Simulation summary

r2SCAN gives the (210) surface of orthorhombic cesium copper thorium sulfide Cs₂Cu₂ThS₄ in Pnnm, orthorhombic a surface energy of 0.27 J/m².

PBEsol predicts that monoclinic magnesium palladium telluride MgPd₅Te₄ in C2, monoclinic has a net magnetic moment of 0.00 μB per atom.

HSE06 gives Al2(B3O7)(OH) in Pnma a theoretical least direct gap of 7.26 eV.

r2SCAN predicts that hexagonal platinum tin germanide Pt₄Sn₃Ge in P6₃/mmc, hexagonal has a volume of 19.6 Å³ per atom.

r2SCAN+rVV10, against HSE06's band edges predicts that Mg on Bi's site in Bi2MgTe4 in C2/m has a defect's donor level, below the conduction-band bottom of 1.32 eV, a defect's acceptor level, above the valence-band top of 0.06 eV and a defect's deepest level, from the nearer band edge of 0.06 eV.

r2SCAN+rVV10 gives tetragonal tantalum rhenium oxide TaReO₆ in P4/n, tetragonal a formation energy of -2.28 eV per atom.

r2SCAN predicts that cubic molybdenum zinc germanide Mo₂Zn₃Ge in P4₁32, cubic has a bulk modulus of 175 GPa.

r2SCAN predicts that CaBiZnO2(AsO4) in P21/c has a formation energy of -1.92 eV per atom.

a hybrid's calculation of manganese's light (HSE06 ΔSCF on r2SCAN+U's structure, scaled to measurement) gives Zn13Sb2O16F4 in I-4 (ion: Mn2+) an energy of Mn²⁺'s emission of 2.29 eV.

r2SCAN+rVV10 gives the (113) surface of triclinic Sc₃Ge₆SbTe₁₂ in P1̄, triclinic a surface energy of 0.42 J/m².

r2SCAN gives tetragonal Fe-Co compound Fe₄Co in I4/mmm, tetragonal an energy of the cheapest swap of two unlike atoms of 0.09 eV.

r2SCAN gives monoclinic strontium zirconium titanium oxide SrZrTiO₅ in C2/c, monoclinic a net magnetic moment of 0.00 μB per atom.

r2SCAN predicts that monoclinic rhodium diarsenide in P2₁/c, monoclinic has a net magnetic moment of 0.00 μB per atom.

r2SCAN gives half-Heusler TiIrSb a net magnetic moment of 0.00 μB per atom.

r2SCAN gives orthorhombic molybdenum manganese carbide Mo₂MnC₂ in Cmcm, orthorhombic a bulk modulus of 275 GPa.

HSE06 predicts that hexagonal copper tantalum oxide Cu₃Ta₇O₁₉ in P6₃/m, hexagonal has a theoretical least direct gap of 2.63 eV.

HSE06 predicts that monoclinic scandium gallium oxide ScGaO₃ in C2/m, monoclinic has a complexity factor of the electrons in HSE06 of 1, an electron mass in HSE06, in the lightest direction of 0.39 mₑ, an electron mass in HSE06, in the heaviest direction of 0.55 mₑ, a least vertical distance from the electrons' band to the next, near its edge, in HSE06 of 0.68 eV, an assured complexity factor of the electrons in HSE06 of 1 and an assured density-of-states mass of the electrons in HSE06 of 0.45 mₑ.

r2SCAN predicts that Zr3Ti6SbO20 in P1 has a theoretical band gap of 1.50 eV.

r2SCAN predicts that LiBC in P63/mmc has a volume of 7.6 Å³ per atom.

r2SCAN gives the (0001) surface of Li6Nb7O14 in P63/m a work function of 1.72 eV.

the study of a defect (r2SCAN, along one configuration coordinate) predicts that B_C in cubic silicon dicarbodiimide in Pn3̄m, cubic has a defect's Huang-Rhys factor of 5.5 and a room-temperature width of the acceptor's emission band of 0.72 eV.

r2SCAN+D4 predicts that tetragonal niobium sulfide Nb₅S₂ in I4/mmm, tetragonal has a formation energy of -0.68 eV per atom.

HSE06 predicts that orthorhombic zinc tantalum nitride Zn₂TaN₃ in Imm2, orthorhombic has a theoretical least direct gap of 3.31 eV and a density of 7.74 g/cm³.

r2SCAN0 predicts that monoclinic strontium yttrium copper fluoride Sr₃Y₈CuF₃₂ in Cm, monoclinic (remark: the magnetic order is undecided) has a net magnetic moment of 0.02 μB per atom.

HSE06 predicts that La2MgGeO6 in R-3 has a formation energy of -2.95 eV per atom.

r2SCAN gives the (101) surface of triclinic Sr₅LaV₂O₇N₃ in P1̄, triclinic an adsorption energy of whole H2 in r2SCAN of -0.14 eV.

r2SCAN gives tetragonal Hf-Cu-Sn compound Hf₃Cu₄Sn₄ in I4̄2m, tetragonal a formation energy of -0.24 eV per atom.

As measured, PbO (litharge (α, tetragonal), P4/nmm) has a band gap of 1.9 eV. GW (G₀W₀@r2SCAN) gives orthorhombic plumbous oxide in Cmcm, orthorhombic (start: r²SCAN) a theoretical band gap of 3.23 eV.

r2SCAN predicts that tetragonal Ba₂₄PaZr₂TcO₃₂ in P4/mmm, tetragonal has a volume of 21.1 Å³ per atom.

r2SCAN gives cubic Zn₄GeSiO₈ in F4̄3m, cubic a volume of 10.0 Å³ per atom.

r2SCAN gives Y2Zn4HfO4S5 in P-4m2 a volume of 16.7 Å³ per atom.

r2SCAN predicts that Oᵢ in hexagonal Zr-In compound Zr₂In in P6₃/mmc, hexagonal has a binding energy of one added O atom of 4.16 eV, a volume that one added O atom takes up of 8.6 Å³ and a change of the cell's net moment with one O atom added of 0.00 μB.